DFT results

LDA predicts that rhombohedral NaSbSeTe(112̄0) in R3m (film thickness 10.6 Å) has an electron affinity of 4.06 eV.
r²SCAN gives Mg_Li in orthorhombic LiCr₃O₈ in Pnnm (site fraction 1/4) (remark: not the ground state) a lattice parameter a of 6.204 Å, a cell length b of 8.211 Å, a cell length c of 5.453 Å, a mean distance between the dopant and its 6 nearest neighbours of 2.076 Å and a volume change per atom of -0.107 %.
PW91 predicts that a neutral Ag vacancy in CoAgAl2 in P4/mmm (32-atom cell) has a DOS within ~0.4 eV of EF of 0.371 states/eV per atom, a spin polarization ratio near the Fermi energy of 8.71 %, a total magnetic moment per cell of 4.096 μB and a maximum spin magnetic moment on a single atom of 0.549 μB.
PBE+D3(BJ) predicts that Se_I (next to 4 Hf) in monoclinic Hf₂P₃I₃ in Pm (dopant: Se, 8.33%) has a DOS within ~0.4 eV of EF of 0.231 states/eV per atom.
PBE predicts that rock-salt MnO(001) (film thickness 8.9 Å) (remark: not the ground state) has a calculated electronic band gap of 0.00 eV. When bulk MnO (Fm-3m) is measured, the band gap is 3.6 eV.
PBE+D3(BJ) predicts that an ultrathin sheet of monoclinic In₄TeSSe₂ in Cm (1 monolayer) has a cleavage energy Ecl of 0.30 J/m2.
PBEsol gives orthorhombic ZrPtSi₂(100) in Pmn2₁ (film thickness 6.1 Å) a surface formation energy of 1.44 J/m2.
PBE gives tetragonal LaRuSi₃(100) in I4mm (film thickness 8.5 Å) a work function φ of 3.97 eV.
LDA gives hexagonal Mg₃Au(0001) in P6₃/mmc (film thickness 8.6 Å) (remark: doubtful: it includes the strain energy of another functional's geometry) a surface formation energy of 1.09 J/m2.
PBE predicts that a neutral N interstitial in Co4GeSi3 in R3 (32-atom cell, from the pure elements) (remark: doubtful: it includes the strain energy of another functional's geometry) has an E_form of 2.92 eV.
PBEsol predicts that S substituting for N in δ-WN in P-6m2 (1 in 18) has a DOS within ~0.4 eV of EF of 0.506 states/eV per atom.
PBEsol predicts that trigonal Rb₄PtPdC₄(112̄0) in P3̄m1 (film thickness 5.3 Å) has an average nearest-neighbor distance ⟨dNN⟩ of 2.059 Å, a slab thickness between the outermost nuclei of 3.406 Å and a shortest interatomic distance of 1.272 Å.
PBEsol gives Ga_Si (14-fold site) in orthorhombic TiTaSi₄ in F222 (site fraction 1/24) a DOS within ~0.4 eV of EF of 0.265 states/eV per atom.
PBEsol predicts that monoclinic InGa₂Al₃P₅N in Cm has a ρ_calc of 3.640 g/cm³, an average nearest-neighbor distance ⟨dNN⟩ of 2.226 Å, a lattice parameter a of 19.64 Å, a cell length b of 3.773 Å, a cell length c of 6.569 Å and a lattice angle β of the conventional cell of 109.1 degrees.
PBE predicts that orthorhombic ZrTa₂C₃ in Immm has a lattice parameter a of 3.211 Å, a cell length b of 4.551 Å, a cell length c of 9.649 Å, a ρ_calc of 11.52 g/cm³, an average nearest-neighbor distance ⟨dNN⟩ of 2.251 Å and a shortest interatomic distance of 2.241 Å.
MACE-MPA-0 (machine-learned potential) predicts that Ga_P[0] in trigonal Ga₄PAsSb₂ in P3m1 (32-atom cell, μi = μi(pure element)) has an E_form of 1.02 eV.